CdI2-type magnesium iodide, -1% biaxial strain in the (0001) plane by LDA => volume 31.1 A^3/atom; vs measured: unstrained MgI2 (P-3m1): volume = 34.18 Å³/atom (150 K, diffraction)
In6GeS (P-6m2), at 2 GPa by LDA => volume 27.4 A^3/atom
Mo-Pt compound MoPt (Pmma, No. 51) by PBEsol => volume 14.9 A^3/atom
silver copper chloride (AgCuCl2) (P3m1, No. 156), at 4 GPa by GFN1-xTB (tight binding) => volume 21.9 A^3/atom
rock-salt NaF (Fm-3m), -0.75% biaxial strain in the (111) plane by LDA => volume 11.1 A^3/atom; vs measured: unstrained NaF (Fm-3m): volume = 12.49 Å³/atom (341 K, diffraction)
SnTaS2Se2 (P3m1, No. 156), -2.4% biaxial strain in the (0001) plane by PBE+D3(BJ) => volume 21.1 A^3/atom
B2NP (P-6m2, No. 187), at 1.5 GPa by SevenNet-l3i5+D3(BJ) (machine-learned potential) => volume 11.2 A^3/atom
tungsten vanadium carbide (WVC2) (Pmm2, No. 25), -2.25% biaxial strain in the (100) plane by r²SCAN => volume 9.5 A^3/atom